Computed values

* ZrTi₃O₈ (space group P4̄m2, no. 115), -2.4% biaxial strain in the (001) plane: DFT-PBE cell parameter a 3.768 Å, c 10.35 Å, mass per unit volume 4.100 g cm⁻³, avg. NN distance r_NN 1.953 Å, shortest bond length from Zr to its first coordination sphere 2.004 Å, largest Zr–ligand distance in the first coordination shell 2.248 Å
* Hf₃ZrO₈ (space group Pmm2, no. 25): DFT-PBE cell parameter a 3.598 Å, unit-cell parameter b 7.193 Å, c 5.241 Å, mass per unit volume 9.239 g cm⁻³, avg. NN distance r_NN 2.066 Å
* Co3Ir (space group Pmm2), +3% biaxial strain in the (001) plane: DFT-PBE cell parameter a 2.688 Å, unit-cell parameter b 4.247 Å, c 4.338 Å, mass per unit volume 12.37 g cm⁻³, avg. NN distance r_NN 2.531 Å, shortest bond length from Co to its first coordination sphere 2.513 Å
* AlIn3Sb2As2 (space group Cmm2), at 3 GPa: DFT-PBEsol cell parameter a 8.593 Å, unit-cell parameter b 8.646 Å, c 6.099 Å, mass per unit volume 5.606 g cm⁻³, avg. NN distance r_NN 2.559 Å, mean distance between the arsenic site and the 4 closest atoms 2.580 Å
* KScSn₂O₆ (space group Amm2, no. 38): DFT-PBE cell parameter a 8.145 Å, unit-cell parameter b 5.711 Å, c 5.938 Å, mass per unit volume 5.019 g cm⁻³, avg. NN distance r_NN 2.114 Å
* ZrSnS₄ (space group P4̄m2, no. 115), at 2 GPa: DFT-PBEsol cell parameter a 4.324 Å, c 6.584 Å, mass per unit volume 4.561 g cm⁻³, avg. NN distance r_NN 2.500 Å, shortest bond length from Sn to its first coordination sphere 2.531 Å, largest Sn–ligand distance in the first coordination shell 2.531 Å
* Er2Fe17C2 (space group C2/m): DFT-PBE cell parameter a 9.627 Å, unit-cell parameter b 8.501 Å, c 6.470 Å, lattice parameter β (conventional cell) 98.80 °
* MgFe₃Se₄ (space group P4̄m2, no. 115), spins ferromagnetic: rev-vdW-DF2 cell parameter a 3.863 Å, c 10.87 Å, mass per unit volume 5.200 g cm⁻³, avg. NN distance r_NN 2.413 Å
* CsSnBrI2 perovskite (space group P4/mmm): DFT-r2SCAN cell parameter a 6.263 Å, c 5.820 Å, mass per unit volume 4.257 g cm⁻³, avg. NN distance r_NN 3.272 Å, shortest bond length from I to its first coordination sphere 3.132 Å, largest I–ligand distance in the first coordination shell 3.132 Å
* Fe₃NiO₄ (space group Pmmm, no. 47), +2% biaxial strain in the (001) plane: DFT-PBEsol cell parameter a 3.065 Å, unit-cell parameter b 4.314 Å, c 5.738 Å, mass per unit volume 6.352 g cm⁻³, avg. NN distance r_NN 2.095 Å, shortest bond length from O to its first coordination sphere 2.084 Å
* ZnIn₂Se₄ (space group I4̄, no. 82), +0.75% biaxial strain in the (001) plane: DFT-r2SCAN cell parameter a 5.791 Å, c 11.55 Å, mass per unit volume 5.239 g cm⁻³, avg. NN distance r_NN 2.515 Å, shortest bond length from Zn to its first coordination sphere 2.477 Å, largest Zn–ligand distance in the first coordination shell 2.477 Å; vs measured: unstrained ZnIn2Se4 (I-4): a = 5.71 Å; unstrained ZnIn2Se4 (defect chalcopyrite, I-4): density = 5.44 g/cm³
* Cu₂Cd₂N (space group P4/mmm, no. 123), at 3 GPa: DFT-r2SCAN cell parameter a 3.859 Å, c 5.054 Å, mass per unit volume 8.073 g cm⁻³, avg. NN distance r_NN 2.209 Å, shortest bond length from Cu to its first coordination sphere 1.929 Å, largest Cu–ligand distance in the first coordination shell 1.929 Å
* Cs₂LiInCl₆ (space group P4/mmm, no. 123): DFT-PBEsol cell parameter a 5.140 Å, c 10.55 Å, mass per unit volume 3.574 g cm⁻³, avg. NN distance r_NN 2.690 Å
* ferroelectric orthorhombic ZrO₂, +1% biaxial strain in the (001) plane: DFT-r2SCAN cell parameter a 5.338 Å, unit-cell parameter b 5.126 Å, c 5.071 Å, mass per unit volume 5.898 g cm⁻³, avg. NN distance r_NN 2.077 Å, shortest bond length from O to its first coordination sphere 2.049 Å; vs measured: ZrO2 (Pca21): a = 5.26, b = 5.068, c = 5.077 Å (diffraction, on the paper's own axes); unstrained ZrO2 (phase not stated): density = 6.1 g/cm³ (structural zirconia ceramic)
* W₃MoS₆Se₂ (space group Imm2, no. 44): PBE+D3(BJ) cell parameter a 3.184 Å, unit-cell parameter b 24.66 Å, c 5.508 Å, mass per unit volume 7.660 g cm⁻³, avg. NN distance r_NN 2.426 Å, shortest bond length from S to its first coordination sphere 2.400 Å
* 3R-MoS₂ (space group R3m, no. 160), -3% biaxial strain in the (0001) plane: PBE+D3(BJ) cell parameter a 3.057 Å, c 18.26 Å, mass per unit volume 5.395 g cm⁻³, avg. NN distance r_NN 2.380 Å, shortest bond length from S to its first coordination sphere 2.380 Å, largest S–ligand distance in the first coordination shell 2.381 Å; vs measured: unstrained MoS2 (3R, R3m): a = 3.16, c = 18.33 Å, density = 5.0098 g/cm³ (single crystal)
* rhombohedral BiFeO3 (space group R3c), +1.2% biaxial strain in the (0001) plane: DFT-PBEsol cell parameter a 5.610 Å, c 13.52 Å, mass per unit volume 8.457 g cm⁻³, avg. NN distance r_NN 2.018 Å, shortest bond length from Fe to its first coordination sphere 1.945 Å, largest Fe–ligand distance in the first coordination shell 2.123 Å; vs measured: unstrained BiFeO3 (R3c): density = 8.31 g/cm³ (polycrystal, pycnometer); unstrained BiFeO3 (rhombohedrally distorted perovskite, R3c): a = 5.578, c = 13.868 Å (hexagonal setting)
* Ru: DFT-PBE cell parameter a 2.719 Å, c 4.283 Å, mass per unit volume 12.24 g cm⁻³, avg. NN distance r_NN 2.656 Å, minimum distance from Ru to any other atom 2.656 Å; vs measured: a = 2.706, c = 4.282 Å (hcp), density = 12.45 g/cm³ (hexagonal)
* RuWO₅ (space group I4mm, no. 107), at 1.5 GPa: DFT-PBEsol cell parameter a 5.202 Å, c 8.550 Å, mass per unit volume 5.238 g cm⁻³, avg. NN distance r_NN 1.838 Å, shortest bond length from W to its first coordination sphere 1.784 Å, largest W–ligand distance in the first coordination shell 1.859 Å
* TaCoP (space group Pnma, no. 62): DFT-PBE cell parameter a 6.110 Å, unit-cell parameter b 3.596 Å, c 6.954 Å
* TlGeVO₅ (space group C2/c, no. 15): PBE+U cell parameter a 6.932 Å, unit-cell parameter b 9.099 Å, c 7.275 Å, lattice parameter β (conventional cell) 114.6 °
* NbMnP (space group Pnma, no. 62): DFT-PBE cell parameter a 6.167 Å, unit-cell parameter b 3.575 Å, c 7.150 Å, mass per unit volume 7.534 g cm⁻³, avg. NN distance r_NN 2.393 Å, shortest bond length from Mn to its first coordination sphere 2.293 Å; vs measured: a = 6.182, b = 3.557, c = 7.219 Å (single crystal, 293 K, single-crystal X-ray diffraction, on the paper's own axes)
* BiSb₃Se₄Te₂ (space group Pm, no. 6), +0.8% biaxial strain in the (001) plane: PBE+D3(BJ) cell parameter a 7.237 Å, unit-cell parameter b 4.168 Å, c 9.787 Å, mass per unit volume 6.646 g cm⁻³, avg. NN distance r_NN 2.860 Å, shortest bond length from Bi to its first coordination sphere 2.907 Å
* PdSn (space group Pnma): DFT-r2SCAN cell parameter a 6.155 Å, unit-cell parameter b 3.918 Å, c 6.476 Å, mass per unit volume 9.576 g cm⁻³, avg. NN distance r_NN 2.668 Å, shortest bond length from Pd to its first coordination sphere 2.668 Å; vs measured: a = 6.13 Å (oP8, on the paper's own axes)
* CaFeSi2O6 (space group C2/c), spins ferromagnetic: DFT-PBEsol cell parameter a 9.935 Å, unit-cell parameter b 8.835 Å, c 5.179 Å, mass per unit volume 3.733 g cm⁻³, avg. NN distance r_NN 1.738 Å, lattice parameter β (conventional cell) 103.8 °; vs measured: CaFeSi2O6 (C2/c): a = 9.851, b = 9.021, c = 5.252 Å (powder XRD, on the paper's own axes); CaFeSi2O6 (hedenbergite, monoclinic, C2/c): density = 3.62 g/cm³
* C15b MgCu₄Sn, at 4 GPa: DFT-PBE cell parameter a 7.009 Å, mass per unit volume 7.663 g cm⁻³, avg. NN distance r_NN 2.614 Å, shortest bond length from Sn to its first coordination sphere 2.907 Å, largest Sn–ligand distance in the first coordination shell 3.035 Å, change in cell volume -3.610 %; vs measured: MgCu4Sn (cubic, ordered Cu2Mg (C15) type, F-43m) at ambient pressure: a = 7.044 Å (X-ray diffraction)
* CsNiRhF₆ (space group Imma, no. 74): PBE+U cell parameter a 7.381 Å, unit-cell parameter b 7.431 Å, c 10.59 Å
* SrCaRu₂O₆ (space group I4̄2m, no. 121): DFT-PBEsol cell parameter a 5.427 Å, c 7.870 Å, mass per unit volume 6.101 g cm⁻³, avg. NN distance r_NN 2.067 Å
* InGaN₂ (space group Cm, no. 8): DFT-PBEsol cell parameter a 12.44 Å, unit-cell parameter b 3.342 Å, c 7.951 Å, mass per unit volume 6.632 g cm⁻³, avg. NN distance r_NN 1.994 Å, lattice parameter β (conventional cell) 104.9 °
* GeSi2O6 (space group C222), +1% uniaxial strain along [100]: DFT-PBE cell parameter a 5.249 Å, unit-cell parameter b 9.127 Å, c 5.693 Å, mass per unit volume 2.737 g cm⁻³, avg. NN distance r_NN 1.649 Å, ⟨ε_⊥⟩ -0.354 %
* LiInO2 (space group I41/amd), at 20 GPa: DFT-PBEsol cell parameter a 4.225 Å, c 8.457 Å, mass per unit volume 6.764 g cm⁻³, avg. NN distance r_NN 2.098 Å, shortest bond length from In to its first coordination sphere 2.113 Å, largest In–ligand distance in the first coordination shell 2.136 Å; vs measured: LiInO2 (tetragonal, α-LiFeO2 type, I41/amd) at ambient pressure: a = 4.316, c = 9.347 Å (X-ray diffraction)
* AgAuNi4Sn4 (space group Pm), -1.2% uniaxial strain along [010]: DFT (LDA) cell parameter a 5.254 Å, unit-cell parameter b 4.163 Å, c 7.353 Å, mass per unit volume 10.47 g cm⁻³, avg. NN distance r_NN 2.543 Å, shortest bond length from Ni to its first coordination sphere 2.454 Å